| Compound | Space group | lab value | Method | Remark | net magnetic moment μ [Bohr magnetons per atom] |
|---|---|---|---|---|---|
| barium manganese tetrafluoride | #36 | - | PBEsol | in its own antiferromagnetic order | 0.00 |
| perovskite europium manganite | - | - | PBE | - | 0.61 |
| layered perovskite SRO214 | - | - | rVV10 | in its own antiferromagnetic order | 0.00 |
| CaMn2O4 marokite | - | - | BEEF-vdW | in its own antiferromagnetic order | 0.00 |
| cubic Laves phase Cr2Nb | - | - | r2SCAN-L | - | 0.00 |
| manganese(II) metasilicate | #14 | - | HSEsol | in its own antiferromagnetic order | 0.00 |
| BFe14Y2 | #136 | saturation moment per atom = 1.79 μB | MS2 | - | 1.86 |
| gadolinium ferrite | #62 | saturation moment per atom = 0.0098 μB (orthoferrite, in a saturating field, weak ferromagnetic moment of canted antiferromagnet) | rev-vdW-DF2 | in its own antiferromagnetic order | 0.00 |
| LuCo3B2 | P6/mmm | - | optB86b-vdW | - | 0.00 |
| Sc2Al | P63/mmc | - | revPBE | - | 0.00 |
| orthopyroxene manganese metagermanate | - | - | revPBE+D3 | D3 may have made this false; in its own antiferromagnetic order | 0.00 |
| trieuropium tetrasulfide | #220 | - | rVV10 | - | 2.71 |
| Heusler GeMnRu2 | - | - | SCAN | in its own antiferromagnetic order | 0.00 |
| CuCd(SeO3)2 | P21/c | - | HSE06+D3 | in its own antiferromagnetic order | 0.00 |
| lacunar spinel AlS8V4 | #216 | - | revPBE+D3 | - | 0.08 |
| Na2MnGe2Se6 | I4/mcm | - | LAK | in its own antiferromagnetic order | 0.00 |
| Ge3Ti5 | #193 | - | r2SCANh | - | 0.00 |
| A15 GeV3 | #223 | - | PBE+D3 | - | 0.00 |
| Mn2ZnAs2 | P-3m1 | - | MS2 | in its own antiferromagnetic order | 0.00 |
| Ce3Ga3Ge2O10S3 | #190 | - | r2SCAN+rVV10 | - | 0.05 |
| D019 GeMn3 | - | GeMn3 (D0_22, I4/mmm): saturation moment per atom = 0.23 μB (298 K, composition Mn3.4Ge) | LDA | in its own antiferromagnetic order | 0.00 |
| spinel MnFe2O4 | Fd-3m | saturation moment per atom = 0.643 μB (spinel, 0 K) | RPBE | - | 0.71 |
| Co2FeSi | #225 | saturation moment per atom = 1.45 μB (polycrystal, 4.2 K, SQUID magnetometry) | MS2 | - | 1.48 |
| L21 GaNi2V | - | - | r2SCAN+rVV10 | - | 0.00 |
| cupric sulfate | #62 | - | PBEsol | in its own antiferromagnetic order | 0.00 |
| chromium dichloride | #58 | - | HSE06 | in its own antiferromagnetic order | 0.00 |
| hexagonal chromium(I) hydride | #194 | - | revTPSS | - | 0.00 |
| BFeO4Pb | #62 | - | PBE0 | in its own antiferromagnetic order | 0.00 |
| dhcp lanthanum metal | #194 | - | PBEsol | - | 0.00 |
| pyrite ferrous disulfide | #205 | - | BLYP | - | 0.00 |
| nickel hexathiohypodiphosphate | #12 | - | vdW-DF2 | in its own antiferromagnetic order | 0.00 |
| orthorhombic terbium manganite | - | - | PBE0 | in its own antiferromagnetic order; 4f moments left out | 0.00 |